Simulation summary

At the MACE-MPA-0 (machine-learned potential) level, Cd3HgS2Se2 in Pmm2, no. 25 shows a bulk modulus of 44 GPa.

At the PET-OMAD-S (machine-learned potential) level, ordered AlP0.5As0.5 in F-43m, no. 216 shows a bulk modulus of 76 GPa.

According to PET-OMAD-S (machine-learned potential), TaNbN2 in Imm2 has a bulk modulus of 308 GPa.

According to DFT (LDA), zinc-blende CdS in F-43m has a bulk modulus of 76 GPa. As measured, CdS (P63mc) has a bulk modulus of 64.3 GPa.

According to MACE-MPA-0 (machine-learned potential), HfZr3Si4Se4 in I4mm (remark: doubtful: it relaxed to a cell whose proportions differ from the given one's by over 8%) has a bulk modulus of 97 GPa.

According to AM05, antifluorite Mg2Pb has a bulk modulus of 41 GPa. Measurements on Mg2Pb (Fm-3m) find a bulk modulus of 38.6 GPa (Voigt average from measured stiffnesses).

At the DFT-PBE level, MnFePt6 in Fm-3m, no. 225 shows a bulk modulus of 221 GPa.

At the DFT-PBEsol level, CdZnSe2 in P3m1 shows a bulk modulus of 56 GPa.

At the optB88-vdW level, BaBrI in F-43m, no. 216 (external pressure of 4 GPa) shows a bulk modulus of 41 GPa.

At the SevenNet-0 (machine-learned potential) level, ScBN2 in P4/mmm, no. 123 (external pressure of 6 GPa) shows a bulk modulus of 200 GPa.

According to r²SCAN+D3(BJ), Al2O3 in R-3, no. 148 has a bulk modulus of 215 GPa. In experiments on Al2O3 (corundum, R-3c), the bulk modulus is 251 GPa (adiabatic).

According to PET-OMat-S (machine-learned potential), ZrTiWN3 in P3m1, no. 156 has a bulk modulus of 288 GPa.

According to SevenNet-l3i5 (machine-learned potential), Al3Te2S in P-3m1, no. 164 has a bulk modulus of 56 GPa.

At the DFT-PBE level, ordered Sc0.5Ga0.5N in R-3m, no. 166 shows a bulk modulus of 201 GPa.

According to PET-OMat-S (machine-learned potential), FePt3Ni2 in Pmmm, no. 47 has a bulk modulus of 180 GPa.

According to PET-OMat-S (machine-learned potential), Th2Ag in I4/mcm, no. 140 has a bulk modulus of 71 GPa.

At the PET-OMat-S+D3(BJ) (machine-learned potential) level, VBr2 in P-3m1, no. 164 (remark: not the ground state) shows a bulk modulus of 27 GPa. In the lab, it shows a bulk modulus of 23.9 GPa.

According to PET-OMat-S (machine-learned potential), ordered Ta0.75Nb0.25C in Pmm2, no. 25 has a bulk modulus of 272 GPa.

At the PET-OMat-S (machine-learned potential) level, Pb3SnTe4 in Cmmm, no. 65 shows a bulk modulus of 37 GPa.

At the AM05+U level, Cu2InGaO4 in P-3m1, no. 164 shows a bulk modulus of 140 GPa.

According to DFT-PBEsol, ordered Sn0.2Si0.8C in I-4, no. 82 has a bulk modulus of 202 GPa.

At the GFN1-xTB (tight binding) level, CuPt-ordered Al0.5Ga0.5As in R3m, no. 160 shows a bulk modulus of 61 GPa.

According to PET-OMAD-S (machine-learned potential), Ti2CdSi in Imma, no. 74 has a bulk modulus of 119 GPa.

At the DFT-PBE level, rock salt ScN in Fm-3m, no. 225 shows a bulk modulus of 199 GPa. As measured, it has a bulk modulus of 221 GPa (powder, synchrotron XRD in a diamond anvil cell to 53.9 GPa).

According to DFT-PBEsol, In2GaPAs2 in P3m1, no. 156 has a bulk modulus of 62 GPa.

At the SevenNet-l3i5 (machine-learned potential) level, BiRuTi2O6 in R3, no. 146 shows a bulk modulus of 151 GPa.

According to DFT (LDA), cubic BN has a bulk modulus of 406 GPa. In experiments on BN (F-43m), the bulk modulus is 398.6 GPa (c-BN).

According to PET-OMat-S (machine-learned potential), Fe3CoNi in Fmm2 has a bulk modulus of 170 GPa.

According to SevenNet-0 (machine-learned potential), KBaI2Br in P4/mmm, no. 123 has a bulk modulus of 24 GPa.

According to SevenNet-0 (machine-learned potential), HfSiC2 in P3m1, no. 156 has a bulk modulus of 202 GPa.

According to DFT-PBEsol, YTaO4 in Cmmm, no. 65 has a bulk modulus of 186 GPa.

According to MACE-MPA-0 (machine-learned potential), AlGaMgSe4 in R3m has a bulk modulus of 39 GPa.